DFT results

At the WC level, ordered Mg0.75Hg0.25Te in P-43m (remark: without LO-TO splitting) shows a top optical phonon of 264 cm-1.
According to HSE06+D3(BJ), tungsten oxytetrachloride in P-1 (remark: without LO-TO splitting) has a top optical phonon of 1084 cm-1.
At the r²SCAN level, ordered TiTe0.75Se0.25 in C2 (in the Hf4Te3Se lattice) (remark: without LO-TO splitting) shows a top optical phonon of 218 cm-1.
According to r²SCAN, Al3InN2As2 in P3m1 (in the GaAl3N2As2 lattice) (remark: without LO-TO splitting) has a top optical phonon of 755 cm-1.
At the GGA-PBEsol level, Nb2TiZrSi2 in P4mm (remark: without LO-TO splitting) shows a top optical phonon of 389 cm-1.
According to r²SCAN, Ir4P4TeSe3 in R3 (remark: without LO-TO splitting) has a top optical phonon of 419 cm-1.
According to r2SCAN+rVV10, WF5 in C2/c (+2.4% biaxial strain in the (001) plane) (remark: without LO-TO splitting) has a top optical phonon of 727 cm-1. When unstrained WF5 (C2/m) is measured, the highest zone-centre phonon is 751 cm⁻¹ (powder, 295 K, ATR infrared spectroscopy).
At the GGA-PBEsol level, LaRhH6 in R-3m (remark: without LO-TO splitting) shows a top optical phonon of 1949 cm-1.